DFT results

PBEsol gives RbAuS (space group Cmcm, no. 63) a calculated density of 5.944 g cm⁻³, a mean nearest-neighbor separation of 2.651 Å, a lattice parameter a of 6.574 Å, a lattice parameter b of 8.135 Å, a c of 6.572 Å and a mean distance between the rubidium site and the 13 closest atoms of 3.635 Å. When it is measured, a = 6.639, b = 8.119, c = 6.596 Å (diffraction, on the paper's own axes).

r²SCAN gives LaAl2GaN4 (space group Pmm2) a calculated density of 5.143 g cm⁻³, a mean nearest-neighbor separation of 1.980 Å, a lattice parameter a of 3.308 Å, a lattice parameter b of 6.872 Å, a c of 4.525 Å and a mean distance between the lanthanum site and the 4 closest atoms of 2.367 Å.

PBEsol gives TiAuAl (space group P-62m, no. 189) a calculated density of 9.239 g cm⁻³, a mean nearest-neighbor separation of 2.670 Å, a lattice parameter a of 7.321 Å, a c of 3.158 Å and a mean distance between the gold site and the 11 closest atoms of 2.793 Å.

rVV10 gives SbCl2Br (space group P1, no. 1) a calculated density of 3.483 g cm⁻³, a mean nearest-neighbor separation of 2.519 Å, a lattice parameter a of 4.145 Å, a lattice parameter b of 5.749 Å, a c of 6.435 Å and a mean distance between the antimony site and the 3 closest atoms of 2.529 Å.